Simulation summary

Crystal  Space group  System  experiment  Theory  Result
Ga5Al3TeSe7  P3m1  Br substituting for Se (site 3 of 7), 1 in 21  -  r2SCAN+D3(BJ)  lattice constant a 3.791 Å; lattice constant c 32.64 Å; mean distance from the doped site to its 3 nearest neighbours 2.668 Å; change in volume per atom 0.017 %
Mg5Au3  I4/mcm  Zn substituting for Au (next to 10 Mg), 8.33% Zn  -  r2SCAN meta-GGA  lattice constant a 10.57 Å; lattice constant c 5.381 Å; mean distance from the doped site to its 10 nearest neighbours 2.955 Å; change in volume per atom 0.277 %
Zn5FeSc6  No. 12  substitutional Y on the Sc site (next to 1 Fe, 6 Sc and 7 Zn), 1 in 12  -  r2SCAN meta-GGA  lattice constant a 8.165 Å; lattice constant b 13.94 Å; lattice constant c 4.663 Å; mean distance from the doped site to its 14 nearest neighbours 3.121 Å; change in volume per atom 1.880 %
Al4NiRh2Ru  No. 38  substitutional Co on the Ni site, 1 in 4  -  r2SCAN meta-GGA  lattice constant a 4.154 Å; lattice constant b 5.949 Å; lattice constant c 8.309 Å; mean distance from the doped site to its 8 nearest neighbours 2.523 Å; change in volume per atom -0.225 %
Pt2ZrS2Te4  No. 156  substitutional P on the S site (site 2 of 2), 1 in 8  -  r2SCAN+rVV10  lattice constant a 3.850 Å; lattice constant c 16.93 Å; mean distance from the doped site to its 3 nearest neighbours 2.467 Å; change in volume per atom -0.641 %
HfPt3Se5Te3  P3m1  -  -  r2SCAN+D3(BJ)  lattice constant a 3.819 Å; lattice constant c 22.36 Å
cubic perovskite MnCsCl3  -  substitutional Fe on the Mn site, 1 in 8  -  r2SCAN meta-GGA  lattice constant a 5.086 Å; mean distance from the doped site to its 6 nearest neighbours 2.508 Å; change in volume per atom -0.643 %
MgSr5  No. 189  -  -  r2SCAN meta-GGA  lattice constant a 7.150 Å; lattice constant c 6.676 Å; density 2.597 g/cm³; mean distance to the nearest neighbour 4.013 Å; shortest distance between two atoms 3.929 Å
Ni9Hf2As  No. 123  substitutional P on the As site, 1 in 4  -  r2SCAN meta-GGA  lattice constant a 3.654 Å; lattice constant c 10.83 Å; mean distance from the doped site to its 12 nearest neighbours 2.484 Å; change in volume per atom -0.590 %
V2Si2O7  No. 227  substitutional F on the O site (next to 4 V), 1 in 28  -  r2SCAN meta-GGA  lattice constant a 9.141 Å; mean distance from the doped site to its 4 nearest neighbours 2.048 Å; change in volume per atom 0.862 %
AlPt2CaSi  No. 129  -  -  r2SCAN meta-GGA  lattice constant a 4.163 Å; lattice constant c 10.35 Å
chalcopyrite GaAgS2  No. 122  substitutional Al on the Ga site, 1 in 16  -  HSE06 hybrid DFT  lattice constant a 5.769 Å; lattice constant c 10.46 Å; mean distance from the doped site to its 4 nearest neighbours 2.264 Å; change in volume per atom -0.110 %
Hg3PI3  No. 6  -  -  r2SCAN meta-GGA  lattice constant a 7.482 Å; lattice constant b 4.536 Å; lattice constant c 7.538 Å
SnPtRuSc  No. 119  -  -  r2SCAN meta-GGA  lattice constant a 4.316 Å; lattice constant c 7.196 Å
Rh3Ir3Sc2B4  No. 10  substitutional Ru on the Ir site (site 1 of 2), 1 in 6  -  r2SCAN meta-GGA  lattice constant a 5.482 Å; lattice constant b 2.910 Å; lattice constant c 9.529 Å; mean distance from the doped site to its 4 nearest neighbours 2.132 Å; change in volume per atom -0.344 %
Ba4PoI4  No. 12  substitutional Te on the I site (5-fold site), 1 in 12  -  r2SCAN meta-GGA  lattice constant a 16.38 Å; lattice constant b 4.994 Å; lattice constant c 12.19 Å; mean distance from the doped site to its 5 nearest neighbours 3.424 Å; change in volume per atom 1.257 %
ZrTi5C6  P4/mmm  -  -  r2SCAN meta-GGA  lattice constant a 3.121 Å; lattice constant c 13.17 Å
SiSTe  No. 2  -  -  rev-vdW-DF2  lattice constant a 6.668 Å; lattice constant b 7.386 Å; lattice constant c 7.651 Å
Pb2AlHf5  -  thin (101)-oriented layer, about 7 Å thick  -  DFT (PBEsol)  lattice constant a 11.07 Å; lattice constant b 12.36 Å; mean distance to the nearest neighbour 2.861 Å; height between the outermost atoms 6.267 Å
NiZnLaGe2  No. 119  -  -  r2SCAN meta-GGA  lattice constant a 4.186 Å; lattice constant c 10.37 Å
In3Cs  No. 22  substitutional Pb on the In site (6-fold site), 1 in 18  -  r2SCAN meta-GGA  lattice constant a 10.20 Å; lattice constant b 10.17 Å; lattice constant c 16.90 Å; mean distance from the doped site to its 6 nearest neighbours 3.177 Å; change in volume per atom 2.071 %
PbTl4Te3  No. 140  substitutional Sb on the Te site (10-fold site), 8.33% Sb  -  r2SCAN meta-GGA  lattice constant a 8.950 Å; lattice constant c 13.16 Å; mean distance from the doped site to its 10 nearest neighbours 3.511 Å; change in volume per atom -1.313 %
Cd5MgTe6  No. 115  substitutional Cl on the Te site (site 1 of 3), 1 in 12  -  r2SCAN meta-GGA  lattice constant a 4.633 Å; lattice constant c 19.52 Å; mean distance from the doped site to its 4 nearest neighbours 2.796 Å; change in volume per atom -0.258 %
A15 PtNb3  No. 223  substitutional Be on the Pt site, 1 in 8  -  r2SCAN meta-GGA  lattice constant a 5.158 Å; mean distance from the doped site to its 12 nearest neighbours 2.814 Å; change in volume per atom -0.788 %
TiAl3-type InPd3  -  -  a = 4.1, c = 7.476 Å  r2SCAN meta-GGA  lattice constant a 4.121 Å; lattice constant c 7.532 Å
AlRbPH  No. 186  substitutional As on the P site, 1 in 18  -  HSE06 hybrid DFT  lattice constant a 3.977 Å; lattice constant c 12.77 Å; mean distance from the doped site to its 3 nearest neighbours 2.476 Å; change in volume per atom 0.395 %
SnSi6C7  No. 146  -  -  r2SCAN meta-GGA  lattice constant a 8.322 Å; lattice constant c 7.711 Å
HfK2H6  No. 189  -  -  HSE06 hybrid DFT  lattice constant a 6.342 Å; lattice constant c 3.268 Å
Ti2NbVSi4  Pmmm  Pb substituting for Ti (next to 4 Nb and 8 Si), 25% Pb  -  r2SCAN meta-GGA  lattice constant a 3.549 Å; lattice constant b 4.543 Å; lattice constant c 7.577 Å; mean distance from the doped site to its 12 nearest neighbours 2.971 Å; change in volume per atom 6.201 %
Co4NbTi3  No. 123  -  -  DFT (PBEsol)  lattice constant a 2.892 Å; lattice constant c 12.25 Å; density 7.651 g/cm³; mean distance to the nearest neighbour 2.505 Å; mean distance from Nb to its 8 nearest neighbours 2.736 Å
Mg2SrI6  -  substitutional Cl on the I site (next to 2 Mg and 1 Sr) in a sheet, 1 in 18  -  HSE06 hybrid DFT  lattice constant a 4.308 Å; lattice constant b 22.86 Å; height between the outermost atoms 3.671 Å; mean distance from the doped site to its 3 nearest neighbours 2.710 Å; change in area per atom -1.428 %
2H-NbSe2  P63/mmc  Ga substituting for Nb, 1 in 8  -  r2SCAN+rVV10  lattice constant a 3.492 Å; lattice constant c 13.11 Å; mean distance from the doped site to its 6 nearest neighbours 2.713 Å; change in volume per atom 2.382 %